DFT results

| formula | space group | system | experiment | functional | remark | result |
|---|---|---|---|---|---|---|
| A15 Nb3Ir | - | - | - | HSE06 | doubtful: the average over energy may be far from the value at the Fermi level itself, and can even change the other way | near-Fermi-level density of states (DOS, window half-width ≈ 0.4 eV) 0.474 states/eV per atom |
| c-boron nitride | - | Pt incorporated on the B sublattice, site fraction 1/27 | - | r²SCAN | - | total spin magnetic moment of the cell 3 μ_B |
| hexagonal perovskite Ba5Nb4O15 | - | Ru incorporated on the Nb sublattice (6-fold site), site fraction 1/4 | - | r²SCAN | - | unit-cell edge length a 5.783 Å; lattice parameter c 11.78 Å; avg. dopant–NN distance (6 neighbors) 1.980 Å; atomic volume change ΔΩ/Ω0 -1.286 % |
| Li2Nb2Se3S (11-20) | P3m1 | 3.4 Å thick | - | MACE-MPA-0 (machine-learned potential) | - | γ_surf 0.9 J m⁻² |
| Ba2IrO3 (010) | Immm | 4.0 Å thick | - | PBEsol | - | γ_surf 0.8 J m⁻² |
| HfIr2Zn | Fm-3m | neutral vacancy on the Ir sublattice, 32-site supercell | - | PBEsol | - | near-Fermi-level density of states (DOS, window half-width ≈ 0.4 eV) 0.258 states/eV per atom |
| cubic boron monoarsenide | - | - | band gap = 1.82 eV (cubic (zinc blende), single crystal, 300 K, UV-visible absorption) | GW (G0W0 from HSE06) | - | calculated energy band gap 2.1 eV |
| Sc4CoPd2Zn | R-3m | neutral vacancy on the Sc sublattice (next to 1 Co, 4 Pd, 6 Sc and 3 Zn), 32-site supercell | - | r²SCAN | - | near-Fermi-level density of states (DOS, window half-width ≈ 0.4 eV) 0.566 states/eV per atom |
| Ni (nickel) | Fm-3m | (111)-oriented surface, 8.0 Å thick | work function = 5.22 eV (fcc, single crystal, (111) face, thermionic emission) | r²SCAN | - | work function Φ 4.9 eV |
| AcHO2 (100) | P2_1 | 8.5 Å thick | - | HSE06 | - | EA 1.1 eV |
| LaPdAs | P6_3/mmc | Zn incorporated on the As sublattice, site fraction 1/8 | - | BEEF-vdW | doubtful: the average over energy may be far from the value at the Fermi level itself, and can even change the other way | near-Fermi-level density of states (DOS, window half-width ≈ 0.4 eV) 0.418 states/eV per atom |
| Mg2Cd3S4Te | R3m | - | - | r²SCAN | - | calculated widest band gap in the vicinity of the Fermi level 0.828 eV; calculated HOMO-LUMO gap 0.828 eV |